DFT results

formula & space group & system & functional & remark & result & experimental value \\
\hline
Zr$_2$PbGeS$_6$Se$_2$ & Cm, monoclinic & - & PET-MAD-S 1.6+D3(BJ) (machine-learned potential) & - & average volume per atom 23.9 Å3/atom & - \\
Ge$_3$C & R$\bar{3}$m, rhombohedral & +1.6% isotropic strain within the (0001) plane & LDA & - & N(E) within ~0.2 eV of E$_F$ 0.068 states/eV per atom; total energy per atom referenced to zero strain 5.221 meV per atom; mean biaxial stress (tension positive) 3.294 GPa & - \\
L12 MnNi$_3$ & - & under biaxial strain of +1.6% in the (001) plane, other dimensions fixed & HSE12s & - & magnetic moment per atom 1.77 μ_B/atom & unstrained MnNi3 (Cu3Au type (L1_2), Pm-3m): saturation moment per atom 1.02 μB \\
PtCd$_3$ & Pmmm, orthorhombic & - & PBEsol & - & N(E) within ~0.2 eV of E$_F$ 0.303 states/eV per atom; ⟨v$_F$⟩ 10.16 10⁵ m/s; unscreened plasma energy averaged over polarisation directions 7.482 eV; ⟨ρλ⟩ (orientational average) 10.39 10⁻¹⁶ Ω m² & - \\
Ti$_4$GaSnN$_2$ & P$\bar{6}$m2, hexagonal & - & PBEsol & - & average volume per atom 13.3 Å3/atom & - \\
AcLuS$_3$ & Cmcm, orthorhombic & - & HSE06 & - & computed E$_{gap}$ 1.76 eV & - \\
K3InBr4 & I4/mmm & - & r2SCAN & - & average volume per atom 36.2 Å3/atom & - \\
Y$_4$Al$_3$GaO$_{12}$ & P$\bar{1}$, triclinic & - & HSE06 & - & crystal density 5.606 g/cc; mean nearest-neighbour distance 1.973 angstrom; a-axis lattice constant 5.187 angstrom; cell parameter along the b axis 5.383 angstrom; c-axis lattice parameter 7.407 angstrom; mean nearest-neighbour (NN) distance of gallium for a coordination number of 6 1.971 angstrom & - \\
AgBSe$_2$ & I$\bar{4}$2d, tetragonal & - & HSE06 & - & average volume per atom 19.1 Å3/atom & - \\
Cr$_3$PtN & Pm$\bar{3}$m, cubic & - & r2SCAN & not the ground state; doubtful & average volume per atom 11.0 Å3/atom & - \\
SnGeSe$_4$ & C2/m, monoclinic & -1.5% isotropic strain within the (100) plane & BEEF-vdW & - & total energy per atom referenced to zero strain 4.531 meV per atom; mean biaxial stress (tension positive) -1.794 GPa & - \\
As3PTe6 & Pm & - & HSE12s & - & computed direct band gap 0.316 eV & - \\
Y$_2$AuCu & P4/mmm, tetragonal & - & HSE06 & - & c$_{13}$ 54.89 GPa; c$_{33}$ 129.7 GPa; c$_{44}$ 37.96 GPa; VRH Poisson's ratio 0.302; polycrystalline longitudinal elastic wave velocity v$_l$ 3.953 km/s; transverse sound velocity v$_t$ of the polycrystalline aggregate 2.104 km/s & - \\
CdPbTe$_2$ & R3m, rhombohedral & - & PBEsol & - & enthalpy of formation -0.24 eV/atom & - \\
Mg3AsClI2 & Pm & - & r2SCAN & - & average volume per atom 32.8 Å3/atom & - \\
PdNi$_2$Ga & P4/mmm, tetragonal & -1.6% isotropic strain within the (110) plane & HSE06 & doubtful: it relaxed to a cell whose proportions differ from the given one's by over 8% & N(E) within ~0.2 eV of E$_F$ 0.241 states/eV per atom; spin polarisation in the vicinity of the Fermi level -0.51 %; largest on-site spin moment 0.755 Bohr magnetons; total energy per atom referenced to zero strain 6.155 meV per atom; mean biaxial stress (tension positive) -4.917 GPa & - \\
rhombohedral lanthanum aluminum oxide & - & -0.8% strain applied along the [0001] axis & HSE06 & - & computed direct band gap 5.375 eV & unstrained LaAlO3 (R-3c): band gap 5.6 eV (single crystal, optical measurement) \\
MgCdO$_2$ & I$\bar{4}$2d, tetragonal & - & r2SCAN & - & electron effective mass m* 0.27 m₀ & - \\
Li2MgThTe4 & P2/m & - & r2SCAN & - & crystal density 5.602 g/cc; mean nearest-neighbour distance 3.015 angstrom; a-axis lattice constant 7.451 angstrom; cell parameter along the b axis 4.396 angstrom; c-axis lattice parameter 7.476 angstrom; interaxial angle β in the conventional cell 109.1 degrees & - \\
ZrInSn & Cmcm, orthorhombic & - & vdW-DF-C09 & doubtful: it includes the strain energy of another functional's geometry & enthalpy of formation -0.42 eV/atom & - \\
Au$_2$ZnSiTe$_4$ & I$\bar{4}$, tetragonal & - & PET-OMat-S (machine-learned potential) & - & enthalpy of formation -0.14 eV/atom & - \\
Pd2CuAs & Fm-3m & - & r2SCAN & - & enthalpy of formation -0.20 eV/atom & - \\
SnNb$_4$Ge$_5$ & R3m, rhombohedral & - & HSE06 & - & computed E$_{gap}$ 0.00 eV & - \\
Fr$_2$NaGaCl$_6$ & Fm$\bar{3}$m, cubic & - & PBEsol & - & VRH Poisson's ratio 0.262; polycrystalline longitudinal elastic wave velocity v$_l$ 2.946 km/s; transverse sound velocity v$_t$ of the polycrystalline aggregate 1.674 km/s; Debye temperature from elastic wave velocities 182.9 K & - \\
Ga$_2$Al$_4$PNAs$_4$ & Cm, monoclinic & [001]–[010] shear strain: +3% & DSH & - & computed E$_{gap}$ 1.15 eV & - \\
scandium orthoaluminate & R$\bar{3}$c, rhombohedral & - & r²SCAN+D3(BJ)-ATM & - & directionally averaged hole effective mass (harmonic mean) 0.937 m₀ & - \\
Ga$_4$In$_2$PSb$_5$ & P3m1, trigonal & - & PBEsol & - & enthalpy of formation -0.08 eV/atom & - \\
scheelite calcium wolframate & - & - & HSE06 & doubtful: it includes the strain energy of another functional's geometry & enthalpy of formation -2.67 eV/atom & formation enthalpy -2.8418 eV/atom (single crystal, 298 K) \\
Li$_3$AgI$_4$ & I$\bar{4}$2m, tetragonal & - & SevenNet-0 (machine-learned potential) & - & K$_0$ 14 GPa & - \\
WMoN & C2/m & - & r²SCAN+SOC & - & average volume per atom 12.0 Å3/atom & - \\
V4SiC2P & P-6m2 & - & HSE06 & - & enthalpy of formation -0.75 eV/atom & - \\
monoclinic gallia & - & -3% isotropic strain within the (001) plane & PET-OMAD-S (machine-learned potential) & - & average volume per atom 10.2 Å3/atom & unstrained Ga2O3 (C2/m): volume 10.44 Å³/atom (273 K, diffraction) \\